Simulation summary

Compound & Space group & Case & experiment & Theory & Remark & Result \\
\hline
Hf₂ZrPb₃O₉ & P4/mmm & - & - & MACE-MPA-0 (machine-learned potential) & - & lowest zone-center optical phonon frequency (negative if imaginary) -114.8 cm^-1 \\
ordered In₀.₅Ga₀.₅N & P3m1 & P = 8 GPa & - & GFN1-xTB (tight binding) & - & lowest zone-center optical phonon frequency (negative if imaginary) 73.50 cm^-1 \\
wurtzite ZnTe & P6₃mc & P = 6 GPa & ZnTe (zinc blende, F-43m) at ambient pressure: highest zone-centre phonon = 177 cm⁻¹ (single crystal, 300 K, off-resonance Raman) & PBEsol & without LO-TO splitting & highest phonon wavenumber at q = 0 (without LO–TO splitting) 218 cm^-1 \\
Ni₂PdCo₂Fe₅ & P4/mmm & +0.75% strain applied along the [001] axis & - & PBE & - & volume 12.0 Å^3/atom \\